CuO (space group Cmce) / rev-vdW-DF2 / volume: 10.3 Å³/atom [measured: CuO (C2/c): volume 10.13 Å³/atom (diffraction)]
anti-CdCl2-type Cs2O (space group R-3m) / r²SCAN / volume: 34.4 Å³/atom [measured: volume 33.10 Å³/atom (diffraction)]